With G₀W₀@HSE06, we obtain for MnSiN2 (space group Pna2_1, #33) (start: HSE06) an E_g (G0W0/HSE06) of 4.28 eV, a minimum spin-conserving direct band gap (HSE06+G0W0) of 4.90 eV, an energy separation between spin-up and spin-down conduction band minima from one-shot GW on HSE06 of 0.00 eV and a VBM spin splitting (G0W0, HSE06 starting point) of 0.00 eV. As measured, it has a band gap of 3.5 eV (powder, diffuse reflectance).
With G₀W₀@HSE06, we obtain for AgMnF3 (space group R-3) (start: HSE06) an E_g (G0W0/HSE06) of 4.65 eV, a minimum spin-conserving direct band gap (HSE06+G0W0) of 4.65 eV, an energy separation between spin-up and spin-down conduction band minima from one-shot GW on HSE06 of 0.29 eV and a VBM spin splitting (G0W0, HSE06 starting point) of 1.15 eV.
Calculations on Ni2Ag3F7 (space group Cm, #8) (start: HSE06) with G₀W₀@HSE06 yield an E_g (G0W0/HSE06) of 4.64 eV, a minimum spin-conserving direct band gap (HSE06+G0W0) of 4.99 eV, an energy separation between spin-up and spin-down conduction band minima from one-shot GW on HSE06 of 0.00 eV and a VBM spin splitting (G0W0, HSE06 starting point) of 0.04 eV.
With G₀W₀@HSE06, we obtain for CoCrF6 (space group P-1) (start: HSE06) an E_g (G0W0/HSE06) of 3.88 eV, a minimum spin-conserving direct band gap (HSE06+G0W0) of 3.91 eV, an energy separation between spin-up and spin-down conduction band minima from one-shot GW on HSE06 of 3.99 eV and a VBM spin splitting (G0W0, HSE06 starting point) of 2.03 eV.